[GGA-PBEsol] cubic Cu3Ti4O12 [Im-3]: average DOS within approximately ±0.4 eV of the Fermi level = 0.299 states/eV per atom
[GGA-PBE] β-lithium aluminide [Fd-3m]: cell volume per atom = 16.0 A^3/atom
[revPBE] rhombohedral Zr6CN3 [R3]: computed band gap E_g = 0.00 eV
[r²SCAN+rVV10] hexagonal ZrMoN2 [P-6m2], (10-10) in-plane biaxial strain of -2% (remark: doubtful): mean magnitude of the group velocity on the Fermi surface = 2.665 10⁵ m/s
[LDA] monoclinic ordered Zr0.25Ti0.75O2 [C2/m], pressurized to 3 GPa: cell volume per atom = 10.5 A^3/atom
[PET-OMAD-S (machine-learned potential)] NiAs-type MoN [P63/mmc], +1% biaxial strain in the (0001) plane: strain energy E_s = 3.477 meV atom⁻¹, average in-plane stress (tensile positive) = 5.637 GPa
[LDA] hexagonal Sc2H3P3O9 [P63/m], (0001) in-plane biaxial strain of +2.4%: computed band gap E_g = 4.37 eV
[SevenNet-0 (machine-learned potential)] trigonal PtCoPd [P3m1]: bulk modulus B = 164 GPa
[MACE-MPA-0 (machine-learned potential)] B20 nickel monosilicide, uniaxial [111] strain of -4.5%: cell volume per atom = 11.1 A^3/atom [observed: unstrained NiSi (Pnma): volume 12.09 Å³/atom (diffraction)]
[GGA-PBE] tetragonal LiBiZr2O6 [P4/mmm]: ρ = 5.823 g cm⁻³, mean nearest-neighbour distance = 2.225 angstrom, a-axis length = 4.112 angstrom, unit-cell parameter c = 8.335 angstrom, mean distance between the lithium site and the 12 closest atoms = 3.046 angstrom
[PET-OMat-S (machine-learned potential)] MgTaNbO6 [P-421m]: cell volume per atom = 11.8 A^3/atom
[PBEsol+D3(BJ)] cubic perovskite lanthanum aluminium oxide (remark: doubtful: it includes the strain energy of another functional's geometry): formation energy from the elements = -3.47 eV atom⁻¹ [observed: La2Al2O6 (R-3c): formation enthalpy -3588 kJ/mol (298 K)]
[GW (G0W0@PBE)] zinc-blende Si0.5Ge0.5: computed band gap E_g = 1.05 eV [observed: Si0.5Ge0.5 (alloy, amorphous): optical gap 1.43 eV (film, hydrogenated a-Si,Ge:H, about 50 at.% Ge, magnetron sputtered, Tauc plot)]
[GGA-PBEsol] WO3 [P4/nmm]: energy per atom referenced to the P21/c structure = 3.84 meV atom⁻¹
[MACE-MPA-0 (machine-learned potential)] tetragonal NaYBiI [P4/mmm] (remark: without LO-TO splitting): ω_max(Γ) = 143 1/cm
[MACE-MPA-0 (machine-learned potential)] trigonal ordered ZnS0.5Se0.5 [P3m1], uniaxial [11-20] strain of +4.5%: strain energy E_s = 9.775 meV atom⁻¹, applied uniaxial stress (σ > 0 for tension) = 3.114 GPa